First-principles data

compound, symmetry, case, theory, remark, result, experimental value
Au2 Ca1 Mg1, -, "film, in (10-10) orientation,, about 9 Å thick (on the ordered crystal's own axes), with Cu for the outermost Au", HSE06 hybrid DFT, -, density of states N(E) averaged over approximately EF ± 0.2 eV 0.365 states/eV per atom, -
Sn2Si5C6Ge, R3m, -, optB86b-vdW, -, density of states N(E) averaged over approximately EF ± 0.4 eV 0.097 states/eV per atom, -
Ti2AgCuAl2, Amm2, "neutral Ag-on-Ti antisite (next to 3 Ag, 5 Al, 4 Cu and 4 Ti), 36-atom cell", HISS, -, density of states N(E) averaged over approximately EF ± 0.4 eV 0.310 states/eV per atom; spin polarization P close to the Fermi level 3.29 %; total magnetization of the cell 17.11 μB; largest local spin magnetic moment μ_spin 1.462 μB, -
monoclinic Al1 In5 P6, #5, "Ge-on-P substitution (Ge_P) (site 3 of 3), 1 in 18", HSE06 hybrid DFT, doubtful: it includes the strain energy of another functional's geometry, substitutional energy 2.17 eV, -
rhombohedral Co1 Ni2 Pt2, #160, "neutral O in an interstitial position (O_i), 35-atom cell, from the pure elements", r2SCAN meta-GGA, -, formation energy 3.25 eV, -
monoclinic La5 O12 Sn2, #12, "Al-on-Sn substitution (Al_Sn), 1 in 4", HSE06 hybrid DFT, doubtful: it includes the strain energy of another functional's geometry, substitutional energy -0.69 eV, -
PdAu4In2, Cmmm, -, DFT (PBEsol), -, density of states N(E) averaged over approximately EF ± 0.4 eV 0.366 states/eV per atom, -
orthorhombic Eu1 H2 (001), #62, 13.8 Å film, HSE06 hybrid DFT, -, CBM depth below vacuum 1.15 eV, -
rhombohedral Ba1 Ge2 Ni1 (11-20), #166, 8.1 Å film, HSEsol+SOC, -, calculated E_gap 0.00 eV, -
trigonal N4 Y3 Zr2, #164, "Nb-on-Zr substitution (Nb_Zr), 1 in 8", DFT (PBEsol), -, substitutional energy 1.45 eV, -
orthorhombic ordered Si0.5Ge0.375Sn0.125, #38, "neutral vacant Si site (Va_Si) (next to 2 Ge, 1 Si and 1 Sn), 32-atom cell, from the pure elements", r2SCAN+SOC, doubtful: it includes the strain energy of another functional's geometry, formation energy 1.64 eV, -
hexagonal Al1 Cu6 Mg1, #187, "neutral C in an interstitial position (C_i), 24-atom cell", WC, -, density of states N(E) averaged over approximately EF ± 0.4 eV 0.278 states/eV per atom, -
trigonal Ba3 Fe1 O9 Sn2, #164, "Ca-on-Ba substitution (Ca_Ba) (site 2 of 2), 1 in 9", HISS, -, total magnetization of the cell 12 μB; largest local spin magnetic moment μ_spin 3.881 μB, -
TiAuZnGa, Pmmm, "neutral Ga-on-Au antisite, 32-atom cell", r2SCAN+SOC, -, density of states N(E) averaged over approximately EF ± 0.4 eV 0.517 states/eV per atom, -
tetragonal Fe2 Na2 O1 Se2, #139, "neutral vacant Se site (Va_Se), 35-atom cell", DFT (PBEsol), -, density of states N(E) averaged over approximately EF ± 0.4 eV 0.533 states/eV per atom; spin polarization P close to the Fermi level -53.32 %; total magnetization of the cell 37.25 μB; largest local spin magnetic moment μ_spin 3.171 μB, -
rhombohedral C1 Ga1 Ta2, #160, -, DFT (PBEsol), -, density of states N(E) averaged over approximately EF ± 0.4 eV 0.314 states/eV per atom, -
monoclinic Ag1 Cu1 Li10 O8, #12, -, N12-SX, -, median optical transition energy 6.552 eV, -
tetragonal Au3 Nb1, #123, "Zn-on-Au substitution (Zn_Au) (next to 8 Au and 4 Nb), 1 in 24", r2SCAN+SOC, -, density of states N(E) averaged over approximately EF ± 0.4 eV 0.530 states/eV per atom, -
monoclinic As2 W1, #12, -, r2SCAN+rVV10, -, density of states N(E) averaged over approximately EF ± 0.4 eV 0.378 states/eV per atom, -
orthorhombic Co5 Mo3, #65, -, HSE06 hybrid DFT, -, density of states N(E) averaged over approximately EF ± 0.4 eV 0.571 states/eV per atom; shear modulus (VRH average) 136.1 GPa; Young's modulus E in the Hill approximation 353.0 GPa; isotropic Poisson ratio (VRH) 0.297; aggregate compressional wave velocity VP 6.783 km s⁻¹; transverse elastic wave velocity in the polycrystal 3.645 km s⁻¹, -
hexagonal Hf1 Sc1 Zr6, #187, "neutral Hf on the Zr site (Hf_Zr) (site 2 of 2), 24-atom cell, from the pure elements", DFT (PBEsol), -, formation energy 0.02 eV, -
trigonal Ca1 Sb2 Zn2 (10-11), #164, 6.8 Å film, DFT-LDA, -, calculated E_gap 0.52 eV, "bulk Ca1 Sb2 Zn2 (P-3m1): band gap 0.26 eV (polycrystal, thermal gap from the Seebeck maximum)"
orthorhombic ordered Cs1.5Rb0.5CaH4, #38, -, revM06, doubtful: it includes the strain energy of another functional's geometry, enthalpy of mixing ΔH_mix from the I4/mmm end members Cs2CaH4 and Rb2CaH4 3.416 meV per atom, -
SrLa7, Immm, "(100) surface, 9.2 Å film", DFT (PBEsol), -, surface energy γ 0.83 J/m², -